r²SCAN gives BiInF6 (R-3) a calculated direct gap Eg,dir of 5.179 eV.
PBEsol predicts that ordered Al1.5In0.5SbBi (Fmm2) (remark: doubtful: the gap is so narrow that the bands may be crossed or inverted) has a calculated energy band gap of 0.08 eV.
HSE06 predicts that rock salt InP (remark: without LO-TO splitting) has a top zone-centre optical mode of 152 cm-1. As measured, InP (zincblende, F-43m) has a highest zone-centre phonon of 308.2 cm⁻¹ (4.2 K, quoted from earlier work).
r²SCAN gives half-Heusler MgNiSb a ρ(300 K) of 8.6 μΩ-cm.
PBEsol gives Rb3CdH5 (I4/mcm) (+2.4% biaxial strain in the (001) plane) an E(ε) − E(0) of 1.725 meV/atom and a mean in-plane stress σ∥ (positive = tensile) of 0.538 GPa.
r2SCAN+D3(BJ)-ATM predicts that CsKWO2F4 (Cm) (+3% biaxial strain in the (001) plane, other dimensions held) has a calculated direct gap Eg,dir of 3.528 eV.
PBEsol+SOC predicts that MgFeF6 (R-3) has a magnetization M of 0.50 μB/atom.
PBEsol predicts that Li2NaTaS4 (P-42m) (+4.5% biaxial strain in the (001) plane) has an E(ε) − E(0) of 10.57 meV/atom and a mean in-plane stress σ∥ (positive = tensile) of 1.102 GPa.
PET-OMAD-S (machine-learned potential) predicts that TaVNi6 (Cmmm) (+3% uniaxial strain along [100]) has an E(ε) − E(0) of 8.501 meV/atom and a uniaxial normal stress (compression negative) of 7.705 GPa.
r²SCAN predicts that PtAlSn (F-43m) has a V/N of 19.5 Å³ per atom.
PET-MAD-S 1.6 (machine-learned potential) predicts that FrLuSe2 (R-3m) (+1.6% biaxial strain in the (10-10) plane) has a V/N of 33.4 Å³ per atom.
PBEsol predicts that MgRhZnGa (F-43m) has a ΔHf of -0.30 eV atom⁻¹.
HSE06+D3 gives γ′-GaSe (-3% biaxial strain in the (0001) plane) a unit-cell parameter a of 3.659 angstrom, a lattice parameter c of 24.82 angstrom, a calculated density of 5.149 g/cc, a mean nearest-neighbour distance of 2.429 angstrom, a shortest Ga nearest-neighbour distance of 2.429 angstrom and a distance from Ga to its farthest first-shell neighbor of 2.441 angstrom. When unstrained GaSe (hexagonal) is measured, the density is 5.03 g/cm³ (300 K).
MACE-MPA-0 (machine-learned potential) predicts that BaAg2GaS4 (I-42m) has a lowest zone-center optical phonon frequency (negative if imaginary) of 19.76 cm-1.
PBEsol predicts that Fe6InSi (P4/mmm) has a density of electronic states g(E) within roughly 0.2 eV on either side of the Fermi level of 0.758 states/eV per atom, a spin polarisation in the vicinity of the Fermi level of -24.69 %, a G_Hill of 67.78 GPa, a Young's modulus E in the Hill approximation of 182.4 GPa, an elastic constant C11 of 345.2 GPa and an elastic constant C12 of 77.69 GPa.
HSE06 gives CrRe3Fe2Al2 (Fmmm) a ΔHf of 0.35 eV atom⁻¹.
LDA gives hexagonal BN (+1.5% uniaxial strain along [1-100], other dimensions held) a calculated direct gap Eg,dir of 4.423 eV. As measured, BN (hexagonal (layered), P63/mmc) has a smallest direct gap of 6.42 eV (film, 300 K, photocurrent excitation spectroscopy).
WC gives KNa2Au3P2 (R-3m) a ΔHf of -0.42 eV atom⁻¹.
r²SCAN gives InAl2B2N5 (Imm2) (+3% uniaxial strain along [001]) a calculated direct gap Eg,dir of 2.443 eV.
r²SCAN predicts that Ca2Co3Au (R-3m) (+1% biaxial strain in the (10-10) plane) has a V/N of 17.3 Å³ per atom.
PBEsol predicts that ordered Sc0.2In0.6Ga0.2N (R3m) has a conduction-band effective mass of 0.10 m_e.
PBEsol gives Zr2NbNi2 (Immm) a calculated energy band gap of 0.00 eV.
PBEsol predicts that CuY2S3 (P-3m1) has a density of electronic states g(E) within roughly 0.2 eV on either side of the Fermi level of 0.245 states/eV per atom, an orientationally averaged unscreened plasma frequency of 3.389 eV, an ab-plane unscreened plasma frequency of 4.066 eV, a bare c-axis plasma frequency ωp,c of 1.183 eV, a ρ × λ (directional average) of 25.38 10⁻¹⁶ Ω m² and an in-plane ρ0 × λ (⊥ c) of 17.60 10⁻¹⁶ Ω m².
r²SCAN gives YGa2AlN4 (I-4) (on the lattice of ScGa2AlN4) a lowest zone-center optical phonon frequency (negative if imaginary) of 187.4 cm-1, a direction-averaged optical dielectric constant of 5.573, a polarization-averaged long-wavelength refractive index of 2.361 and a birefringence (ne − no) of 0.030.